[r²SCAN] GdAlSi (space group P-6m2, #187): bulk modulus = 87 GPa
[GGA-PBE] AlB2-type ScB2 (space group P6/mmm): bulk modulus = 192 GPa; vs experiment: bulk modulus 196 GPa (powder, high-pressure X-ray diffraction)
[r²SCAN+rVV10] Ba2OClF (space group Cmme, #67): bulk modulus = 28 GPa
[r²SCAN] KRuP (space group P4/nmm, #129): bulk modulus = 21 GPa
[r²SCAN] antifluorite Li2S (space group Fm-3m): bulk modulus = 42 GPa; vs experiment: bulk modulus 52 GPa
[r²SCAN] GdRh3B2 (space group P6/mmm, #191): bulk modulus = 218 GPa
[r²SCAN+rVV10] CsIn3As2Te2 (space group I-4m2, #119): bulk modulus = 36 GPa
[r²SCAN] Ti4FeSi3 (space group I4/mcm, #140): bulk modulus = 149 GPa